First-principles data

WRe₂S₅Te (space group No. 156) / r2SCAN+D3(BJ) / V/N: 18.8 Å^3/atom
WRu₃N₄ (space group No. 156) / PBEsol / E_f: 0.18 eV atom⁻¹
NbNi₄ (space group No. 87) / MACE-MPA-0 (machine-learned potential) / bulk modulus K: 208 GPa
ZrTi₂Ni₃Si₃ (space group No. 156), (0001) biaxial strain, ε = +3% / LDA / V/N: 14.9 Å^3/atom
Bi₂O₂S (space group No. 58), external pressure of 8 GPa / r²SCAN / ω_max(Γ) of the simulation cell: 569.1 cm⁻¹
NaInS2 (space group R-3m) / PBEsol / lowest optical-branch frequency at the BZ center (negative for an imaginary mode): 122.0 cm⁻¹ / mean phonon thermal conductivity κ_ph at a temperature of 300 K: 2.709 W/mK / lattice thermal conductivity perpendicular to the c axis at room temperature: 3.208 W/mK / c-axis κ_lat at room temperature: 1.711 W/mK / κ_l,avg (300 K, no isotope scattering): 2.712 W/mK
CsAg₂F₃ (space group No. 71) / r²SCAN (remark: without LO-TO splitting) / highest phonon wavenumber at q = 0 (without LO–TO splitting): 308 cm⁻¹
Au₂In₂Sb (space group No. 164), -3% strain applied along the [112̄0] axis / HSE06 / DOS near E_F (about ±0.2 eV): 0.352 states/eV per atom
Ba₄Zn₂As₃P (space group No. 8) / HSE06 / average bond length from As to its 2 closest atoms: 2.606 angstrom / average bond length from P to its 2 closest atoms: 2.501 angstrom
Cr3Si-type V₃Pt, (001) biaxial strain, ε = +0.8% / CHGNet 0.3.0 (machine-learned potential) / V/N: 14.1 Å^3/atom [experiment: unstrained V3Pt (Pm-3n): volume = 13.95 Å³/atom (diffraction)]
gamma′-Ni₄N, (001) biaxial strain, ε = -1.2% / WC / calculated bandgap energy: 0.00 eV
HfAuAl (space group No. 189) / PET-OMat-S (machine-learned potential) / Voigt–Reuss–Hill shear modulus: 59.55 GPa / aggregate Young's modulus Y (VRH): 155.3 GPa / ΔE relative to F4̄3m: -52.04 meV atom⁻¹ / ν_H: 0.304 / polycrystalline longitudinal sound velocity: 4.179 km/s / v_t (polycrystal): 2.219 km/s
V₂MoRu (space group No. 225) / PET-OMAD-S (machine-learned potential) / Voigt–Reuss–Hill shear modulus: 111.0 GPa / aggregate Young's modulus Y (VRH): 288.3 GPa / single-crystal elastic constant C11: 431.6 GPa / single-crystal elastic constant C12: 143.3 GPa / single-crystal elastic constant C44: 93.04 GPa / ν_H: 0.299
BaBi₂Se₄ (space group No. 166) / AFQMC / cohesive energy: 3.408 eV atom⁻¹
BaCaZnCd (space group No. 216), using the BaCaZnIn cell parameters / r²SCAN (remark: doubtful) / intrinsic resistivity at 300 K: 55.3 μΩ-cm
LiLuNiSn (space group No. 216), biaxially strained by +2% in the (001) plane, cell otherwise fixed / SevenNet-l3i5 (machine-learned potential) (remark: without LO-TO splitting) / highest phonon wavenumber at q = 0 (without LO–TO splitting): 341 cm⁻¹
CsKRb₂Li₄Te₄ (space group No. 107), (001) biaxial strain, ε = -0.75% / PBEsol+D3(BJ) / calculated bandgap energy: 2.17 eV
MgAg₂SiSe₄ (space group No. 121) / PET-OMAD-S (machine-learned potential) / E_f: -0.47 eV atom⁻¹
GaAl₂N₂P (space group No. 156), -2.25% strain applied along the [112̄0] axis / SevenNet-l3i5 (machine-learned potential) / V/N: 13.5 Å^3/atom
NaLaIn₂Cl₆ (space group No. 146) / PBEsol (remark: without LO-TO splitting) / highest phonon wavenumber at q = 0 (without LO–TO splitting): 251 cm⁻¹
thortveitite (Sc₂Si₂O₇), (001) biaxial strain, ε = +2.4% / r²SCAN / longest O–X distance (X = first-shell neighbor): 1.635 angstrom / lattice strain perpendicular to the (001) planes: -2.375 %
InAlNSb (space group No. 156) / HSE06 / calculated bandgap energy: 0.00 eV
HfZn₂ (space group No. 164) / WC / E_f: -0.13 eV atom⁻¹
α-PbO (space group P4/nmm), -3% uniaxial strain along [001] / r2SCAN+rVV10 (remark: doubtful: the pseudopotential, basis or grid may have caused an error) / ΔE vs. the undeformed cell: 1.556 meV atom⁻¹ / σ_uniaxial (tensile > 0): -0.610 GPa